Crystal & Symmetry & Method & Bulk modulus K [GPa] & experiment \\
\hline
monoclinic Ga3NPAs & Cm & PET-MAD-S 1.6 (machine-learned potential) & 95 & - \\
hexagonal ordered Ta0.5Nb0.5C & P-6 & PET-OMAD-S (machine-learned potential) & 267 & - \\
tetragonal ordered Ca0.5Sr0.5GeO3 & P4/mmm & GGA-PBE & 161 & - \\
ZnO & F-43m & MACE-MPA-0+D3(BJ) (machine-learned potential) & 138 & ZnO (P63mc): bulk modulus 143 GPa \\
hexagonal lithium indate (LiInO2) & P-6m2 & MACE-MPA-0 (machine-learned potential) & 118 & - \\
TaHfC2 & C2/m & PET-MAD-S 1.6 (machine-learned potential) & 237 & - \\
rhombohedral Mg7S4Se3 & R3m & PET-MAD-S 1.6+D3(BJ) (machine-learned potential) & 54 & - \\
rhombohedral GaSc3Y3N7 & R3m & PET-OMat-S (machine-learned potential) & 172 & - \\
rhombohedral ordered Mg0.6Zn0.4O & R-3m & GGA-PBEsol & 168 & - \\
NaCl-type scandium monobismuthide & - & revPBE & 56 & - \\
trigonal tin(IV) oxide (SnO2) & P3221 & PET-OMat-S (machine-learned potential) & 14 & SnO2 (cassiterite, P42/mnm): bulk modulus 200 GPa (isothermal) \\
Be3La2Sb4 & P-6m2 & PET-MAD-S 1.6 (machine-learned potential) & 48 & - \\
2H-Si0.5Ge0.5 & - & PET-OMat-S (machine-learned potential) & 72 & - \\
tetragonal ordered Mg0.75Zn0.25O & P4/mmm & PET-OMAD-S (machine-learned potential) & 172 & - \\
Ge2ZrSnO6 & R3m & MACE-MPA-0+D3(BJ) (machine-learned potential) & 108 & - \\
orthorhombic Ga2Nb3Zr3 & Pmm2 & PET-MAD-S 1.6 (machine-learned potential) & 106 & - \\
cubic PbZrSr2O6 & Fm-3m & r²SCAN & 150 & - \\
hcp palladium & - & GGA-PBE & 168 & Pd (phase not stated): bulk modulus 192.3 GPa (280 K, cubic, from single-crystal elastic constants) \\
orthorhombic Zn2MgSe3 & Immm & PET-OMAD-S (machine-learned potential) & 74 & - \\
rhombohedral Al4Cu & R-3m & MACE-MPA-0 (machine-learned potential) & 86 & - \\
rhombohedral Nb5CN4 & R-3m & PET-OMAD-S (machine-learned potential) & 295 & - \\
orthorhombic NiZrH2 & Cmmm & PET-OMat-S (machine-learned potential) & 143 & - \\
cubic titanium(IV) oxide & Fm-3m & AM05 & 267 & TiO2 (phase not stated): bulk modulus 215 GPa \\
rutile NbO2 & P42/mnm & GGA-PBEsol & 254 & NbO2 (I41/a): bulk modulus 235 GPa \\